Simulation summary

TM gives LaFe3O4 (Pm-3n) a N(E) within ~0.4 eV of EF of 0.794 states/eV per atom, a spin polarization near EF of -53.24 % and a maximum local spin moment of 3.000 μB. DFT-r2SCAN gives LaTa2Fe3 (P4/mmm, No. 123) (spin polarisation off) a N(E) within ~0.4 eV of EF of 0.698 states/eV per atom. DFT-r2SCAN predicts that Cr2ZrS4 (C2/m, No. 12) (spins antiparallel between neighbouring (100) planes) has a N(E) within ~0.4 eV of EF of 0.515 states/eV per atom, a maximum local spin moment of 3.311 μB and an energy relative to the FM-initialized state of 62.61 meV per Cr atom. DFT (LDA) gives ordered PdSe0.5S1.5 (P2_1, No. 4) a N(E) within ~0.4 eV of EF of 0.179 states/eV per atom. DFT-PBEsol gives δ-MoN (P63mc) a N(E) within ~0.4 eV of EF of 0.407 states/eV per atom. DFT-PBEsol gives Ta2MnPd9 (P4/mmm) a N(E) within ~0.4 eV of EF of 0.544 states/eV per atom, a spin polarization near EF of 1.46 %, a VRH shear modulus G of 96.21 GPa, a VRH Young's modulus of 250.6 GPa, a c11 of 306.7 GPa and a c12 of 169.9 GPa. DFT (LDA) gives Ti2Pt3S3Se7 (P3m1) a N(E) within ~0.4 eV of EF of 0.293 states/eV per atom. r2SCAN+rVV10 predicts that ordered VS0.5Se1.5 (Pmn2_1, No. 31) has a N(E) within ~0.4 eV of EF of 0.495 states/eV per atom, a spin polarization near EF of 74.12 % and a maximum local spin moment of 1.311 μB. DFT (LDA) predicts that HfZr7C4As (R3m) has a N(E) within ~0.4 eV of EF of 0.442 states/eV per atom. SG4 gives Yb4SiSe3 (Fmmm) a N(E) within ~0.4 eV of EF of 0.656 states/eV per atom. DFT-r2SCAN gives TaTi2O6 (P312, No. 149) a N(E) within ~0.4 eV of EF of 0.436 states/eV per atom, a spin polarization near EF of 68.99 %, a maximum local spin moment of 0.503 μB and a ΔE relative to the P-31m ordered structure (67% unlike pairs) of 53.16 meV/atom. DFT-r2SCAN predicts that Au8In2SnPbSb4 (Cmmm, No. 65) has a N(E) within ~0.4 eV of EF of 0.414 states/eV per atom. DFT-PBEsol predicts that Ta2Ag9Ni (I4/mmm, No. 139) (I4/mmm site ordering, fraction of unlike pairs = 67%) has a N(E) within ~0.4 eV of EF of 1.024 states/eV per atom, a spin polarization near EF of 12.81 %, a maximum local spin moment of 1.029 μB and a ΔE relative to the P4/mmm configuration of 22.74 meV/atom. r2SCAN+rVV10 gives Y3Ni4As4 (Immm) a N(E) within ~0.4 eV of EF of 0.496 states/eV per atom. optB88-vdW predicts that HfMo3W2N6 (P3m1, No. 156) (fixed HfMo3Cr2N6 cell) has a N(E) within ~0.4 eV of EF of 0.360 states/eV per atom. rev-vdW-DF2 gives TaSe2 (P-6m2, No. 187) (sheared by +3.6% between the [1-100] and [0001] axes) a N(E) within ~0.4 eV of EF of 0.680 states/eV per atom. rSCAN gives Zr8C4O (P-4m2) (+1.5% biaxial strain in the (001) plane) a N(E) within ~0.4 eV of EF of 0.507 states/eV per atom. DFT-r2SCAN gives Cd3W2N6 (I4/mmm, No. 139) a N(E) within ~0.4 eV of EF of 0.108 states/eV per atom. DFT-r2SCAN predicts that Fe6C3N2 (R-3m) (remark: doubtful: a missing or small moment may come from starting with too little spin, or none) has a N(E) within ~0.4 eV of EF of 0.810 states/eV per atom, a VRH shear modulus G of 57.80 GPa, a VRH Young's modulus of 161.1 GPa, a c11 of 380.8 GPa, a c12 of 289.8 GPa and a c13 of 224.7 GPa. DFT-r2SCAN gives Ba2YFe3O8 (P4/mmm, No. 123) a N(E) within ~0.4 eV of EF of 0.190 states/eV per atom, a spin polarization near EF of -57.72 % and a maximum local spin moment of 4.040 μB. When it is measured, the ordered moment is 3.49 μB (for Fe, 295 K, neutron powder diffraction). DFT-r2SCAN predicts that GeSi10C5 (P3m1, No. 156) has a N(E) within ~0.4 eV of EF of 0.167 states/eV per atom. DFT-r2SCAN gives In6NSb2PAs2 (Cm, No. 8) (biaxially strained by +1.2% in the (001) plane) a N(E) within ~0.4 eV of EF of 0.114 states/eV per atom, a strain energy per atom of 2.109 meV/atom and a direction-averaged in-plane stress σip (positive for tension) of 1.021 GPa. DFT-HSE06 predicts that YIrAgAl5 (C2/m, No. 12) (+2% strain applied along the [010] axis) has a N(E) within ~0.4 eV of EF of 0.278 states/eV per atom, a strain energy per atom of 2.503 meV/atom and a uniaxial normal stress (compression negative) of 2.218 GPa. DFT-PBEsol gives Ti2FeAuCo2Al2 (P-4m2) (-1.5% biaxial strain in the (001) plane) a N(E) within ~0.4 eV of EF of 0.513 states/eV per atom, a maximum local spin moment of 0.927 μB, a strain energy per atom of 4.216 meV/atom and a direction-averaged in-plane stress σip (positive for tension) of -3.435 GPa.